DFT results

Calculations on Ti₄Rh₄Bi₃As (P4̄3m, no. 215) with DD-PBE0 yield a theoretical smallest direct gap of 1.020 eV and a median energy of the optical transitions of 2.940 eV. With hybrid DFT (HSE06), we obtain for Ca₂SiSe₄ (Cmmm, no. 65) a theoretical smallest direct gap of 0.875 eV and a median energy of the optical transitions of 6.228 eV. Calculations on W₂Mo₂S₅Te₃ (P3m1, no. 156) (uniaxial [112̄0] strain of -1.6%) with PBE0-1/3 yield a theoretical smallest direct gap of 2.263 eV. Calculations on barium selenide (P6₃mc, no. 186) with optB88-vdW yield a theoretical smallest direct gap of 2.233 eV. Experiment gives BaSe (phase not stated) a smallest direct gap of 3.66 eV (2 K, at X). With r2SCAN50, we obtain for MgC2 (P42/mnm) (-0.75% biaxial strain in the (110) plane) a theoretical smallest direct gap of 6.548 eV. With M06-SX, we obtain for AlInB8P6Sb4 (Pm) (+2% uniaxial strain along [010], other dimensions held) a theoretical smallest direct gap of 0.988 eV. Calculations on LiBa4Bi3O12 (Im-3m) (+1% uniaxial strain along [111]) with hybrid DFT (HSE06) yield a theoretical smallest direct gap of 2.041 eV, an energy relative to the unstrained cell of 0.662 meV/atom and a uniaxial stress, positive in tension of 1.488 GPa. Calculations on C8H7PO2 (P21) with HSE06+D3(BJ) yield a theoretical smallest direct gap of 3.592 eV. With DFT (r2SCAN), we obtain for Ba₄Sr₃MgGe₄ (Pm, no. 6) a theoretical smallest direct gap of 0.328 eV. Calculations on powellite (calcium molybdate) with ωB97X yield a theoretical smallest direct gap of 10.21 eV. As measured, it has a band gap of 3.87 eV (powder, optical band gap). With hybrid DFT (HSE06), we obtain for Hg₃Zn₃SSe₅ (P3m1, no. 156) a theoretical smallest direct gap of 0.533 eV. Calculations on Ca₄TiN₄ (P1̄, no. 2) with optPBE-vdW yield a theoretical smallest direct gap of 1.720 eV. Calculations on K₄Cd₄As₂BiSb (I4mm, no. 107) (same cell size and shape as K₄Mg₄As₂BiSb) with hybrid DFT (HSE06) yield a theoretical smallest direct gap of 0.631 eV. Calculations on C2H6Zn (P21/c) (at 2 GPa) with B3LYP yield a theoretical smallest direct gap of 5.945 eV. Calculations on GaBN2 (P3m1) (-1% biaxial strain in the (0001) plane) with DSH yield a theoretical smallest direct gap of 5.174 eV. Calculations on InAl3SbAs3 (P3m1) (-1% biaxial strain in the (0001) plane) with WC yield a theoretical smallest direct gap of 0.426 eV. Calculations on Ba₃SrGe₂O₈ (Amm2, no. 38) (+4.5% shear deformation between [100] and [010]) with hybrid DFT (HSE06) yield a theoretical smallest direct gap of 4.415 eV, an energy relative to the unstrained cell of 5.148 meV/atom and a shear stress of 2.562 GPa. With GW (G0W0@HSE06), we obtain for C₁₂H₁₄N₄O₆Hg (P1̄, no. 2) (same cell size and shape as C₁₂H₁₄N₄O₆Zn) a theoretical smallest direct gap of 5.291 eV. With DFT-PBEsol, we obtain for LuAgO₂ (P6₃/mmc, no. 194) (+1.12% shear deformation between [0001] and [11̄00]) a theoretical smallest direct gap of 2.356 eV. Calculations on Ga₃Se₂S (P3m1, no. 156) (at 3 gigapascals) with M08-SO yield a theoretical smallest direct gap of 4.029 eV. Calculations on Cu₄Sb₄Se₃STe₄ (Pm, no. 6) (biaxial ε_∥ = -3%, (001) plane) with r2SCAN+D3(BJ) yield a theoretical smallest direct gap of 0.665 eV. Calculations on LiNbFeSn (F4̄3m, no. 216) (biaxial ε_∥ = -0.5%, (001) plane) with r2SCANh yield a theoretical smallest direct gap of 1.916 eV. With HLE16, we obtain for Rb₂KAg₃Sb₂ (R3̄m, no. 166) (biaxial ε_∥ = -2%, (101̄0) plane) a theoretical smallest direct gap of 2.333 eV. Calculations on KLiTlP (R3m, no. 160) with hybrid DFT (HSE06) yield a theoretical smallest direct gap of 1.468 eV and a hole mass (harmonic mean over directions) of 0.590 m_e. With B3PW91, we obtain for LuBi₃Mo₄N₁₂ (C2, no. 5) a theoretical smallest direct gap of 2.302 eV. Calculations on K2ThCu2S4 (C2/m) with r2SCANh yield a theoretical smallest direct gap of 2.043 eV. As measured, it has a band gap of 2.17 eV (optical measurement). With DFT-PBEsol, we obtain for La2Ti2O5Se2 (I4/mmm) (on the lattice of La2Hf2O5Se2) a theoretical smallest direct gap of 0.244 eV. Calculations on Hg₆S₅Se (C222, no. 21) with hybrid DFT (HSE06) yield a theoretical smallest direct gap of 0.246 eV. With HSEsol, we obtain for boron monosulfide (Fmm2, no. 42) (same cell size and shape as BSe) a theoretical smallest direct gap of 3.607 eV and a median energy of the optical transitions of 7.686 eV. Calculations on y-yttrium disilicate (biaxial ε_∥ = -1%, (010) plane) with DFT-PBEsol yield a theoretical smallest direct gap of 5.338 eV. With CAM-B3LYP, we obtain for CS2 (Cmce) a theoretical smallest direct gap of 7.064 eV and a median energy of the optical transitions of 8.491 eV. Calculations on ZnBr₃ (C2, no. 5) (same cell size and shape as CdBr₃) with TASK yield a theoretical smallest direct gap of 3.021 eV.